With r2SCAN+D4, we obtain for CCl4 (I-43m) a theoretical density of 1.84 g/cm^3.
With r2SCAN+rVV10, we obtain for SrNaPO4 (Pnma, No. 62) a magnetic moment per atom of 0.00 μB/atom.
Calculations on Hg2MoO4·H2O (C2/c, No. 15) with HSE06 yield a computed minimum direct band gap of 3.71 eV.
With r2SCAN, of the electrons alone, at long wavelengths, we obtain for AuRhS2 (R-3m) a refr. index of 3.520 and a Δn of 0.217.
Calculations on Al2RhOs (Fm-3m, No. 225) with r²SCAN yield a r2SCAN electron-phonon resistivity at 300 K in the lowest-resistivity direction of 2.56 micro-ohm cm, a ratio of the largest to the smallest principal resistivity calculated with r2SCAN of 1, an electrical resistivity due to phonon scattering at 77 K, calculated with Ziman's formula and the r2SCAN functional of 0.31 micro-ohm cm, a temperature coefficient of resistivity (TCR) due to electron-phonon scattering at 300 K, calculated with r2SCAN of 0.39 % per K, a r2SCAN Drude scattering time τ at 300 K of 40.0 fs and a Drude plasma frequency calculated with r2SCAN of 6.92 eV.
Calculations on indium(III) selenide (Cm, No. 8) with HSE06 yield a computed band-gap energy of 1.25 eV. Experimentally, In2Se3 (phase not stated) has a band gap of 1.25 eV (298 K).
Calculations on AuGeAs (Cc, No. 9) with optB86b-vdW yield a formation energy from the elements of -0.09 eV per atom.
Calculations on zirconium(IV) nitride (R-3m, No. 166) with r2SCAN+rVV10 yield a formation energy from the elements of -1.83 eV per atom.
Calculations on rubidium triborate (C2, No. 5) with r²SCAN (remark: without LO-TO splitting) yield an ω_max(Γ) of 1409 cm^-1.
Calculations on HfGeTe (P4/nmm) with rev-vdW-DF2 yield a volume of 21.2 Å³/atom. When HfGeTe (P4/nmm) is measured, the volume is 21.22 Å³/atom (diffraction).
With a calculation of effective masses (r2SCAN on HSE06's structure, without spin-orbit coupling), we obtain for Zn3LiAsSe2 (Imm2, No. 44) an avg. mh* of 0.47 m_0, an electron DOS mass of 0.11 m_0, a minimum directional electron effective mass of 0.11 m_0, a maximum directional electron effective mass of 0.13 m_0, an energy separation to the next conduction band at the CBM of 2.04 eV and a hole density-of-states effective mass of 1.08 m_0.
With r²SCAN, we obtain for γ′-NiFe3N a degree of spin polarization of the current of -8 %, a smallest principal value of the plasma frequency tensor of 3.66 eV, a plasma frequency maximized over polarization directions of 3.66 eV, a product of bulk resistivity and electron mean free path of 11.1 10⁻¹⁶ Ω m², a best-axis resistivity scaling figure of merit ρ0 × λ of 11.1 10⁻¹⁶ Ω m² and a ρ0λ along the worst transport axis of 11.1 10⁻¹⁶ Ω m².
With r²SCAN, we obtain for TaC2O4 (Cm, No. 8) a high-frequency dielectric constant of 3.91.
With r²SCAN, we obtain for Al4SiC4 (I4/m, No. 87) a theoretical density of 2.93 g/cm^3 and a cohesive energy of 5.45 eV per atom. Experimentally, Al4SiC4 (hexagonal, P63mc) has a density of 3.03 g/cm³.
With r2SCAN+rVV10, we obtain for RuY3I3 (P2_1/m, No. 11) a signed spin polarisation of the current (majority +, minority −) of 0.0 %, an rms Fermi velocity of 1.81 10⁵ m/s, a smallest principal value of the plasma frequency tensor of 0.38 eV, a product of bulk resistivity and electron mean free path of 141.8 10⁻¹⁶ Ω m², a best-axis resistivity scaling figure of merit ρ0 × λ of 63.0 10⁻¹⁶ Ω m² and a ρ0λ along the worst transport axis of 456.3 10⁻¹⁶ Ω m².
With r²SCAN, we obtain for Cu2CaNaAs2 (P-3m1, No. 164) an intrinsic resistivity at 300 K of 13.3 micro-ohm cm.
Calculations on Ga2InSe2S (P1, No. 1) with r2SCAN+rVV10 yield a theoretical density of 4.89 g/cm^3, a signed distance to the hull of all other phases (positive above) of 18 meV atom⁻¹ and a cohesive energy of 3.55 eV per atom.
With r²SCAN, we obtain for OsV3Hf2 (P6_3/mmc, No. 194) a volume of 16.2 Å³/atom.
Calculations on CaBa8Te3O18 (C2/c, No. 15) with r²SCAN yield a formation energy from the elements of -2.53 eV per atom.
Calculations on CrNi2LiO4 (P2/m, No. 10) with r2SCAN+U, averaged at 300 K yield an avg. mh* of 1.48 m_0.
Calculations on NaTlCO3 (C2/m) with HSE06 yield a computed band-gap energy of 2.83 eV.
With r²SCAN, we obtain for rhombohedral aluminum carbide a theoretical density of 2.98 g/cm^3 and a signed distance to the hull of all other phases (positive above) of -208 meV atom⁻¹. Experiment gives it a density of 2.95 g/cm³ (hexagonal, 298 K).
With HSE06, we obtain for Mo2CuK3O8 (C2/c, No. 15) a computed band-gap energy of 3.47 eV.
Calculations on Zn3Te2I2 (P-4m2, No. 115) with r2SCAN+rVV10 yield a formation energy from the elements of -0.59 eV per atom.